* W2N3 (ditungsten trinitride) in No. 194: r2SCAN+rVV10 Bader volume averaged over W sites 10.7 Å^3, Bader volume averaged over N sites 11.4 Å^3
* ScMoO4F in C2/m: r2SCAN meta-GGA r²SCAN bandgap excluding SOC 4.17 eV
* ThSi2-type erbium disilicide: r2SCAN meta-GGA incompressibility 96 GPa
* Ba3Pd2Bi3 in No. 63: r2SCAN+rVV10 occupation n_5p per Ba atom 6.0, centroid of the occupied Ba 5p PDOS (E_F = 0) -13.69 eV, occupation n_4d per Pd atom 9.5, centroid of the occupied Pd 4d PDOS (E_F = 0) -2.41 eV, occupation n_6s per Bi atom 1.8, centroid of the occupied Bi 6s PDOS (E_F = 0) -10.51 eV
* Zr4Fe3Al16 in No. 123: r2SCAN meta-GGA logarithmic volume derivative of the magnetic moment 8.28, bulk modulus 107 GPa
* C15H13ClN4O in No. 2: HSE06 hybrid DFT calculated bandgap 4.24 eV
* HfCo2Zn in No. 123: r2SCAN meta-GGA Fermi-level density of states 0.087 per eV per atom
* La2Pd6GaB in No. 59: r2SCAN meta-GGA free-carrier plasma frequency 2.73 eV, root mean square (RMS) electron velocity on the Fermi surface 3.51 ×10⁵ m/s, electrical resistivity times electron MFP 25.3 ×10⁻¹⁶ Ω m², plasma frequency along the direction where it is lowest 2.60 eV, ω_p,max 2.91 eV, resistivity–mean free path product along the best axis 23.2 ×10⁻¹⁶ Ω m²
* Rb2DyBiSe4 in No. 10: HSE06 hybrid DFT (remark: 4f levels left out) calculated bandgap 2.43 eV
* Sc5Au4Ga in No. 123: r2SCAN meta-GGA free-carrier plasma frequency 4.47 eV, root mean square (RMS) electron velocity on the Fermi surface 5.15 ×10⁵ m/s, electrical resistivity times electron MFP 13.4 ×10⁻¹⁶ Ω m², plasma frequency along the direction where it is lowest 3.59 eV, ω_p,max 4.84 eV, resistivity–mean free path product along the best axis 11.7 ×10⁻¹⁶ Ω m²
* P4N4Br8 in No. 86: r2SCAN+rVV10 atomic volume 24.1 Å³ per atom [experiment: volume = 24.20 Å³/atom (diffraction)]
* La3MgCu3 in No. 63: r2SCAN meta-GGA unscreened free-carrier plasma energy ħω_p 2.82 eV, smallest principal value of unscreened ħω_p 2.66 eV, lowest plasmon energy 11.51 eV, LSPR quality factor −ε′/ε″ (λ = 633 nm) 0.67, α_s (opaque sample) 34 %, visible light transmittance of a 10 nm film 30 %